[MS2] NaCl-type scandium bismuthide: density of states within about 0.2 eV of the Fermi level = 0.177 states/eV per atom, mean Fermi velocity = 6.908 10⁵ m/s
[PBEsol] Na4ScNbN4 [P2/m]: mean distance from Na to its 7 nearest neighbours = 2.832 Å
[PBE+D3] CaMgF4 [I41md], Au substituting for Ca, 1 in 4: net spin moment of the cell = 1 μB, largest spin moment on one atom = 0.647 μB
[r2SCAN] trigonal LuAl3N4 [#156], Cd substitutional on Al (site 3 of 3), 16.7% Cd substitution (remark: doubtful): net spin moment of the cell = 1 μB, largest spin moment on one atom = 0.662 μB
[PBE+D3(BJ)] trigonal Hf3Se5S [#157] (remark: doubtful): hole mass (harmonic mean over directions) = 0.294 m_e
[r2SCAN] rhombohedral ScInAl2O6 [#146], Y substitutional on Sc, on 1 of 4 sublattice sites (remark: doubtful: it includes the strain energy of another functional's geometry): substitution energy = 0.0 eV
[HSE06@PBE] 2H-WSSe, freestanding sheet, 1-layer (remark: doubtful): electron affinity = 2.9 eV
[PBEsol] (001)-oriented monoclinic W2Mo5 surface [#12], slab thickness = 15.5 Å: work function = 4.0 eV
[SevenNet-l3i5 (machine-learned potential)] tetragonal CsOs2O6 [#141], H substitutional on O, on 1 of 24 sublattice sites: substitution energy = 2.0 eV
[PBEsol] (11-20)-oriented rhombohedral ordered Mg0.5Zn0.5O surface [#160], slab thickness = 8.1 Å: ionization energy = 5.5 eV
[SevenNet-l3i5 (machine-learned potential)] monoclinic ordered Hg0.125Zn0.875Se0.875S0.125 [#6]: energy of formation = -0.6 eV/atom
[MACE-MPA-0+D3(BJ) (machine-learned potential)] (11-20)-oriented trigonal Al2NP surface [#156], slab thickness = 3.5 Å: surface energy = 1.0 J/m2
[LDA] (110)-oriented monoclinic aluminum tantalate surface [#12], slab thickness = 10.9 Å: electron affinity = 3.6 eV
[PBE+D3(BJ)] monoclinic Hf2ZrS4Se2 [#12]: calculated widest gap near the Fermi level = 0.563 eV, calculated gap between filled and empty levels = 0.563 eV
[r²SCAN+D3(BJ)] monoclinic zirconium triselenide [#11]: calculated band gap = 0.6 eV; vs experimental value: optical gap = 1.25 eV (ZrSe3 type)
[PET-OMat-S+D3(BJ) (machine-learned potential)] orthorhombic YScIn2N4 [#47], neutral native N interstitial, 32-atom supercell, elemental reference states: defect formation energy = 2.2 eV
[LDA] Sn2CdSeTe2 [P21/m], (010) surface, 6.6 Å film: electron affinity = 4.7 eV
[r2SCAN] (010)-oriented orthorhombic Ta2CSe surface [#44], slab thickness = 4.8 Å: density of states within about 0.2 eV of the Fermi level = 0.670 states/eV per atom
[PBEsol] (010)-oriented orthorhombic ordered W0.5Mo0.5O2 surface [#65], slab thickness = 7.0 Å: surface energy = 1.4 J/m2
[PBEsol] BiVC2, freestanding sheet (remark: doubtful): electron affinity = 5.2 eV
[LAK] monoclinic CsSrBr2Cl [#6] (remark: doubtful: the cell and its end members may not have kept one structure): energy of mixing from CsSrCl3 and CsSrBr3 in the Cm structure = -1.652 meV/atom
[PBEsol] (010)-oriented monoclinic ordered In0.75Al0.25P0.5As0.5 surface [#8], slab thickness = 8.3 Å: mean distance to the nearest neighbour = 2.469 Å, distance between the film's outermost nuclei = 7.077 Å, shortest distance between two atoms = 2.336 Å
[HSE06] MoSSe [P-6m2]: calculated widest gap near the Fermi level = 1.070 eV, calculated gap between filled and empty levels = 1.070 eV; vs experimental value: MoSSe (P3m1): band gap = 1.96 eV (film, 1 layer, 13 K, scanning tunnelling spectroscopy)
[LDA] Bi4Sb2Te9, neutral Bi-on-Te antisite (next to 3 Bi) in a sheet, 30-atom cell, from the pure elements (remark: doubtful: it includes the strain energy of another functional's geometry): defect formation energy = 1.0 eV
[LDA] (110)-oriented cubic Li2AgPb surface [#216], slab thickness = 9.4 Å (remark: doubtful: it includes the strain energy of another functional's geometry): surface energy = 0.8 J/m2
[LDA] (0001)-oriented ilmenite-type magnesium metagermanate surface [#148], slab thickness = 9.2 Å: electron affinity = 2.2 eV
[r2SCAN] YAlO3 [R-3c], (11-20) surface, 10.6 Å film: surface energy = 1.5 J/m2
[r²SCAN+D4] tetragonal ordered La3In4I0.5Cl0.5 [#87] (remark: doubtful: it includes the strain energy of another functional's geometry): energy of formation = -1.0 eV/atom
[LDA] trigonal Te [P3221], (10-11) surface, 8.5 Å film: mean distance to the nearest neighbour = 2.849 Å, distance between the film's outermost nuclei = 6.791 Å, shortest distance between two atoms = 2.715 Å
[PBEsol] rhombohedral ordered GeTe0.25Se0.75 [#160] (remark: doubtful: it includes the strain energy of another functional's geometry): energy of mixing from GeTe and GeSe in the R3m structure = 20.22 meV/atom
[PBE] orthorhombic AgTaS3 [#63], neutral S-site vacancy (10-fold site), 30-site supercell: density of states within about 0.4 eV of the Fermi level = 0.236 states/eV per atom
[PET-OMat-S (machine-learned potential)] In2GaAl2P5 [Cm], neutral Al-on-In antisite, 30-atom cell, from the pure elements: defect formation energy = -0.8 eV